DFT results

Compound & Symmetry & Case & Method & Cell volume per atom [Å³ per atom] & lab value \\
\hline
zinc-blende GeC & F-43m & -1% biaxial strain in the (001) plane & PBE & 12.0 & - \\
Cs2HgF4 & I4/mmm & - & SevenNet-0+D3(BJ) (machine-learned potential) & 22.9 & - \\
In & Pm$\bar{3}$m & pressurized to 1 GPa & PBEsol & 26.3 & In (I4/mmm) at ambient pressure: volume = 26.14 Å³/atom (diffraction) \\
Sb$_2$Se$_2$Te & R$\bar{3}$m & +2% (0001) biaxial strain & PBE+D3(BJ) & 28.3 & unstrained Sb2Se2Te (R3m): volume = 28.79 Å³/atom (diffraction) \\
HfTi3O8 & C2/m & - & PBEsol & 10.8 & - \\
RhPd$_2$ & C2/m & uniaxial strain ∥ [100]: -0.75% & PBE & 14.8 & - \\
dhcp Al & P6$_3$/mmc & pressurized to 6 GPa & PET-OMAD-S (machine-learned potential) & 15.2 & Al (Fm-3m) at ambient pressure: volume = 16.60 Å³/atom (diffraction) \\
Ga$_2$Al$_2$GeO$_8$ & Cm & - & PBEsol & 10.4 & - \\
alpha-WB & I41/amd & -3% uniaxial strain along [001] & r2SCAN & 10.2 & unstrained WB (I41/amd): volume = 10.27 Å³/atom (diffraction) \\
Ge2SbScS5 & P3m1 & - & rev-vdW-DF2 & 21.4 & - \\
HfO$_2$ & Pbcn & pressurized to 6 GPa & MACE-MPA-0 (machine-learned potential) & 12.0 & HfO2 (P21/c) at ambient pressure: volume = 11.53 Å³/atom (diffraction) \\
NaInO$_2$ & P3m1 & pressurized to 4 GPa & PET-MAD-S 1.6 (machine-learned potential) & 15.0 & - \\
ZnTiO$_3$ & Pm$\bar{3}$m & pressurized to 8 GPa & PET-OMAD-S (machine-learned potential) & 10.5 & - \\
Hf$_2$NbC$_2$N & P3m1 & - & r2SCAN+rVV10 & 11.7 & - \\
Fe$_3$Co & Cmmm & uniaxial strain ∥ [100]: +0.8% & PBEsol & 11.0 & - \\
HfTiNb2N4 & Pmm2 & +1.5% biaxial strain in the (001) plane & PET-MAD-S 1.6 (machine-learned potential) & 10.9 & - \\